LaCuOTe (P4/nmm): calculated and measured properties

Lattice constant c. Experiment gives 9.344 Å. Calculations give 9.638 Å with LAK, 9.256 Å with vdW-DF3-opt2, 9.057 Å with DFT-LDA, 9.22 Å with AM05, 9.43 Å with GGA-PBE, 9.31 Å with r²SCAN+D4, 9.488 Å with rVV10, 9.376 Å with r2SCAN meta-GGA, 9.182 Å with PBE+D3, 9.165 Å with vdW-DF-cx, 9.332 Å with SCAN, 9.551 Å with revPBE, 9.286 Å with rev-vdW-DF2 and 9.43 Å with HSE06 hybrid DFT.

Band gap. In the lab it is 2.31 eV (298 K, bulk sample), 2.3 eV (ZrCuSiAs type, direct), 2.4 eV (indirect) and 2.29 eV (powder, 293 K, diffuse reflectance). Calculations give 1.20 eV with MS2, 1.09 eV with GGA-PBEsol, 2.24 eV with HSE06 hybrid DFT, 2.41 eV with GW (G₀W₀@PBE), 1.32 eV with r²SCAN with spin-orbit coupling, on the r²SCAN structure, 3.19 eV with r²SCAN0, 1.25 eV with BEEF-vdW, 2.43 eV with GW (G₀W₀@r²SCAN), 1.36 eV with SCAN, 2.91 eV with PBE0, 2.46 eV with GW (G₀W₀@HSE06), 1.20 eV with GGA-PBE, 1.11 eV with DFT-LDA and 1.49 eV with r2SCAN meta-GGA.

Lattice constant a. Experiment gives 4.178 Å (single crystal, 153 K, single-crystal X-ray diffraction). Calculations give 4.16 Å with SCAN, 4.134 Å with GGA-PBEsol, 4.189 Å with GGA-PBE, 4.146 Å with MS2, 4.176 Å with r2SCAN meta-GGA, 4.296 Å with vdW-DF2, 4.099 Å with DFT-LDA, 4.167 Å with optB86b-vdW, 4.175 Å with r²SCAN0, 4.174 Å with HSE06 hybrid DFT, 4.213 Å with BEEF-vdW, 4.227 Å with RPBE, 4.175 Å with PBE0 and 4.159 Å with r²SCAN+D3.